{"formula": "Ba1 N8 Si6", "sg": "Imm2", "case": "C dopant on a N site (C_N) (site 1 of 3), doped with 6.25% carbon", "xc": "HSE06@PBE", "theoretical maximum gap around the Fermi energy [eV]": 1.893, "theoretical energy separation between the highest filled and lowest empty states [eV]": 1.783, "total spin moment per cell [μB]": 1, "largest local magnetic moment (spin contribution) [μB]": 0.212}
{"formula": "4H-SiC", "sg": "P63mc", "case": "Al substituting for Si (site 1 of 2), 1 in 16", "xc": "DFT-r2SCAN", "theoretical maximum gap around the Fermi energy [eV]": 2.426, "theoretical energy separation between the highest filled and lowest empty states [eV]": 0.000, "lab value": "undoped SiC (4H, P63mc): band gap = 3.26 eV (below 5 K)"}
{"formula": "Ga2 In1 Se3", "sg": "P3m1", "case": "neutral In vacancy defect (v_In) (site 2 of 2), 36 atoms per supercell", "xc": "PBE+D3(BJ)", "theoretical maximum gap around the Fermi energy [eV]": 0.341, "theoretical energy separation between the highest filled and lowest empty states [eV]": 0.000}
{"formula": "ordered Sr0.25Ca0.75F2", "sg": "Pm-3m", "case": "O dopant on a F site (O_F), doped with 6.25% oxygen", "xc": "HSE06@PBE", "theoretical maximum gap around the Fermi energy [eV]": 4.235, "theoretical energy separation between the highest filled and lowest empty states [eV]": 3.482, "total spin moment per cell [μB]": 1, "largest local magnetic moment (spin contribution) [μB]": 0.494}
{"formula": "titanium orthosilicate (TiSiO4)", "sg": "Cmmm", "xc": "AM05", "theoretical maximum gap around the Fermi energy [eV]": 1.021, "theoretical energy separation between the highest filled and lowest empty states [eV]": 1.021}
{"formula": "Cu2 Ga1 In1 O4", "sg": "P-3m1", "case": "Cd dopant on an In site (Cd_In), substitution level 1/4", "xc": "RPBE", "theoretical maximum gap around the Fermi energy [eV]": 0.692, "theoretical energy separation between the highest filled and lowest empty states [eV]": 0.000}
{"formula": "CdI2", "case": "S substituting for I in a sheet, under +1% of biaxial strain in its plane, 7.14% S", "xc": "DFT-HSE06", "theoretical maximum gap around the Fermi energy [eV]": 2.484, "theoretical energy separation between the highest filled and lowest empty states [eV]": 1.189, "total spin moment per cell [μB]": 1, "largest local magnetic moment (spin contribution) [μB]": 0.469}
{"formula": "Cd1 Mg2 O4 Zn1", "sg": "Pmm2", "xc": "DFT-HSE06", "theoretical maximum gap around the Fermi energy [eV]": 2.870, "theoretical energy separation between the highest filled and lowest empty states [eV]": 2.870}
{"formula": "GaAl5As6", "sg": "Cm", "case": "Ge substituting for As (site 2 of 6), 1 in 18", "xc": "DFT-HSE06", "theoretical maximum gap around the Fermi energy [eV]": 1.356, "theoretical energy separation between the highest filled and lowest empty states [eV]": 0.000, "largest local magnetic moment (spin contribution) [μB]": 0.132}
{"formula": "Cl4 Cs2 In1 Li1", "sg": "P4mm", "case": "Se dopant on a Cl site (Se_Cl) (next to 1 Li), substitution level 1/16", "xc": "r²SCAN0", "remark": "doubtful", "theoretical maximum gap around the Fermi energy [eV]": 2.640}
{"formula": "BiSbAs2O10", "sg": "P-1", "case": "neutral Sb-on-As antisite, 28-atom cell", "xc": "PBE0@PBE", "theoretical maximum gap around the Fermi energy [eV]": 3.124, "theoretical energy separation between the highest filled and lowest empty states [eV]": 3.124}
{"formula": "Bi2 Fe1 O6 Sc1", "sg": "R3", "case": "Cd dopant on a Bi site (Cd_Bi) (site 2 of 2), substitution level 1/6", "xc": "DFT (LDA)", "theoretical maximum gap around the Fermi energy [eV]": 0.482, "theoretical energy separation between the highest filled and lowest empty states [eV]": 0.000}
{"formula": "stishovite (silica)", "case": "Ag dopant on a Si site (Ag_Si), substitution level 1/8", "xc": "DFT-PBE", "theoretical maximum gap around the Fermi energy [eV]": 3.328, "theoretical energy separation between the highest filled and lowest empty states [eV]": 0.000, "lab value": "undoped SiO2 (P42/mnm): optical gap = 8.75 eV (single crystal, 290 K, optical absorption threshold)"}
{"formula": "Ba2 O6 Sn1 Zr1", "sg": "P4/mmm", "case": "neutral O vacancy defect (v_O) (next to 2 Sn), 30 atoms per supercell", "xc": "RPBE", "theoretical maximum gap around the Fermi energy [eV]": 1.624, "theoretical energy separation between the highest filled and lowest empty states [eV]": 1.624, "lab value": "undoped BaZr0.5Sn0.5O3 (alloy, Pm-3m): band gap = 4.2 eV (UV-vis diffuse reflectance at room temperature)"}
{"formula": "GeSi5N8", "sg": "I-4", "case": "Hf substituting for Si (site 1 of 2), 1 in 10", "xc": "HSE06@PBE", "theoretical maximum gap around the Fermi energy [eV]": 4.700, "theoretical energy separation between the highest filled and lowest empty states [eV]": 4.700}
{"formula": "GaInN2", "sg": "P3m1", "xc": "WC", "theoretical maximum gap around the Fermi energy [eV]": 0.295, "theoretical energy separation between the highest filled and lowest empty states [eV]": 0.295, "lab value": "In0.5Ga0.5N (alloy, wurtzite, P63mc): band gap = 1.75 eV (film, 295 K, optical absorption)"}
{"formula": "Ge2 Sb1 Sc1 Te5", "sg": "P3m1", "case": "Bi dopant on a Sc site (Bi_Sc), substitution level 1/4", "xc": "PBE0", "theoretical maximum gap around the Fermi energy [eV]": 1.437, "theoretical energy separation between the highest filled and lowest empty states [eV]": 1.437}
{"formula": "willemite-II silicon nitride", "xc": "PBE+D3", "theoretical maximum gap around the Fermi energy [eV]": 4.117, "theoretical energy separation between the highest filled and lowest empty states [eV]": 4.117, "lab value": "Si3N4 (amorphous): band gap = 5.0 eV (stoichiometric)"}
{"formula": "BiSbSe2I2", "sg": "Pmn21", "case": "Te substituting for Se (next to 1 Bi and 2 Sb), 1 in 8", "xc": "HSE06@PBE", "theoretical maximum gap around the Fermi energy [eV]": 1.795, "theoretical energy separation between the highest filled and lowest empty states [eV]": 1.795}
{"formula": "ordered GaP0.2As0.8", "sg": "Cm", "case": "Se dopant on an As site (Se_As) (site 1 of 2), substitution level 1/12", "xc": "WC", "theoretical maximum gap around the Fermi energy [eV]": 0.423, "theoretical energy separation between the highest filled and lowest empty states [eV]": 0.000, "lab value": "GaP0.2As0.8 (alloy, F-43m): band gap = 1.67 eV (polycrystal, 1e+17 carriers per cm³, 300 K, direct, electroreflectance)"}
{"formula": "Ga1 In3 S1 Se3", "sg": "P3m1", "xc": "PBE+D3", "theoretical maximum gap around the Fermi energy [eV]": 0.393, "theoretical energy separation between the highest filled and lowest empty states [eV]": 0.393}
{"formula": "3C-gallium phosphide", "case": "As dopant on a P site (As_P), substitution level 1/16", "xc": "PBE0@PBE", "theoretical maximum gap around the Fermi energy [eV]": 2.907, "theoretical energy separation between the highest filled and lowest empty states [eV]": 2.907, "lab value": "undoped GaP (cubic, F-43m): band gap = 2.26 eV (300 K)"}
{"formula": "Hf2 S6 Sn1", "case": "neutral S vacancy defect (v_S) (next to 1 Hf and 2 Sn) in a sheet, 27 atoms per supercell", "xc": "DFT-PBEsol", "theoretical maximum gap around the Fermi energy [eV]": 0.543, "theoretical energy separation between the highest filled and lowest empty states [eV]": 0.543}
{"formula": "Cd1 Hg1 S4 Zn2", "sg": "P3m1", "case": "Sb dopant on a Zn site (Sb_Zn) (site 2 of 2), substitution level 1/8", "xc": "DFT-PBE", "theoretical maximum gap around the Fermi energy [eV]": 0.513, "theoretical energy separation between the highest filled and lowest empty states [eV]": 0.000}